HSE run on Sr2CuInO3Se in P4/nmm finished: density ρ = 5.905 g/cm^3, nearest-neighbor distance averaged over all atoms = 2.289 Å, lattice parameter a = 4.124 Å, c-axis lattice parameter = 15.89 Å, average Se-site bond length (4 nearest neighbors) = 2.531 Å; vs experiment: a = 4.126 Å (powder XRD)
rev-vdW-DF2 run on Bi2S2Se in R-3m, +1.6% uniaxial deformation along [1-100] (remark: without LO-TO splitting) finished: highest optical phonon frequency at Γ = 244 cm-1
rev-vdW-DF2 run on Pb2In2STe4 in P-3m1 finished: mean density of states in a window of roughly ±0.2 eV centred on EF = 0.086 states/eV per atom
r²SCAN run on SnLa2PbO6 in R3 finished: computed energy band gap = 3.11 eV
HSE run on InLuYO2 in I4mm finished: computed energy band gap = 0.00 eV
GGA-PBEsol run on Mo6Ta2TiZr in Amm2 finished: frequency of the lowest Γ-point optical mode (negative values denote imaginary frequencies) = 76.40 cm-1
r2SCAN+D3(BJ) run on ordered TiS0.5Se1.5 in Pm, +1.5% uniaxial deformation along [100] finished: V/N = 21.5 Å³/atom
HSE06+D3 run on AlSCl in P3m1, +1% uniaxial deformation along [1-100] (remark: without LO-TO splitting) finished: highest optical phonon frequency at Γ = 588 cm-1
r²SCAN run on Al2Sc2GeO8 in C2/m finished: ε∞ (isotropic average) = 3.673, mean long-wavelength refractive index = 1.917
r2SCAN+D4 run on MgO in R3m finished: static k value = 5.6; vs experiment: MgO (phase not stated): static permittivity 9.65 (298 K, 10 kHz to 1 MHz)
WC run on VMo2Co9 in P-3m1 (remark: doubtful: it includes the strain energy of another functional's geometry) finished: ΔH_mix relative to VCo3 (Pm-3m) and MoCo3 (Pm-3m) = -1.014 meV/atom
DD-RSH-CAM run on chalcopyrite CuGaSe2 in I-42d, +1.6% uniaxial strain along [100], other dimensions held finished: computed energy band gap = 1.71 eV; vs experiment: unstrained CuGaSe2 (chalcopyrite, I-42d): band gap 1.68 eV
r²SCAN run on Ir2CoScB2 in Cccm, +2% (010) biaxial strain finished: maximum first-shell Sc–neighbour separation r_max = 3.081 Å, relative change in the (010) interplanar spacing = -1.513 %
BLYP run on Nb, +1.5% uniaxial deformation along [001] finished: V/N = 18.8 Å³/atom; vs experiment: unstrained Nb (Im-3m): volume 18.56 Å³/atom (diffraction)
HSE run on AlB2-type CrB2, +2.25% (11-20) biaxial strain (remark: without LO-TO splitting) finished: highest optical phonon frequency at Γ = 921 cm-1
PET-OMAD-S+D3(BJ) (machine-learned potential) run on Al4InP3As2 in R3m, pressurized to 1.5 GPa finished: V/N = 21.4 Å³/atom
r²SCAN run on Au2RbCs3P2 in Pm, -1.5% (001) biaxial strain finished: maximum first-shell P–neighbour separation r_max = 2.402 Å
GGA-PBEsol run on Zn2Hg2CaTe5 in R3m (remark: without LO-TO splitting) finished: highest optical phonon frequency at Γ = 228 cm-1
LDA run on NiPtAg2O4 in P2/m, -1.5% uniaxial strain along [010] (remark: doubtful: the gap is so narrow that the bands may be crossed or inverted) finished: computed smallest direct gap = 0.423 eV
HSE06+D3(BJ) run on TaMoS3Te in P3m1, +2% biaxial strain in the (0001) plane finished: V/N = 19.4 Å³/atom
PET-OMat-S (machine-learned potential) run on InZrTi in P6_3/mmc finished: arithmetic mean of the Voigt and Reuss shear moduli = 49.30 GPa, Young's modulus (Voigt–Reuss–Hill average) = 126.4 GPa, C11 = 165.8 GPa, C12 = 80.55 GPa, C13 = 52.66 GPa, C33 = 167.5 GPa
mBEEF run on Al2Au2SeS3 in P1 finished: electron effective mass = 0.36 m_0
GGA-PBEsol run on Sn6PdCuBa2 in Amm2 finished: bulk modulus B0 = 60 GPa
GGA-PBEsol run on CuZnPtHf in I-4m2 finished: frequency of the lowest Γ-point optical mode (negative values denote imaginary frequencies) = 114.2 cm-1
GGA-PBEsol run on monoclinic NbAlO4 in C2/m, -2% (001) biaxial strain (remark: without LO-TO splitting) finished: highest optical phonon frequency at Γ = 926 cm-1
GGA-PBEsol run on ZrMo4N4 in I4/m finished: V/N = 10.9 Å³/atom
PET-MAD-S 1.6 (machine-learned potential) run on NaGaIn2Cl6 in R-3 finished: arithmetic mean of the Voigt and Reuss shear moduli = 5.83 GPa, Young's modulus (Voigt–Reuss–Hill average) = 15.98 GPa, Poisson's ratio (Voigt–Reuss–Hill average) = 0.370, speed of sound (longitudinal, polycrystalline) = 2.878 km/s, polycrystalline shear wave velocity = 1.308 km/s, θD^el = 148.1 K
GGA-PBEsol run on LiTiHf in P4/nmm finished: mean density of states in a window of roughly ±0.2 eV centred on EF = 1.048 states/eV per atom, arithmetic mean of the Voigt and Reuss shear moduli = 21.81 GPa, Young's modulus (Voigt–Reuss–Hill average) = 54.97 GPa, C11 = 92.00 GPa, C12 = 48.33 GPa, C13 = 29.58 GPa
LDA run on GaNiP in F-43m, same cell size and shape as NiAlP finished: computed energy band gap = 0.00 eV
vdW-DF2 run on RuNiCuGa in F-43m finished: mean density of states in a window of roughly ±0.2 eV centred on EF = 1.122 states/eV per atom, average Fermi velocity = 2.592 10⁵ m/s, direction-averaged ωp = 4.514 eV, direction-averaged ρλ = 7.559 10⁻¹⁶ Ω m²
r2SCAN+SOC run on YTiAl in P4/nmm finished: mean density of states in a window of roughly ±0.2 eV centred on EF = 1.075 states/eV per atom
LDA run on In2BiSe in R-3m, on the lattice of In2BiTe finished: mean density of states in a window of roughly ±0.2 eV centred on EF = 0.445 states/eV per atom, average Fermi velocity = 8.195 10⁵ m/s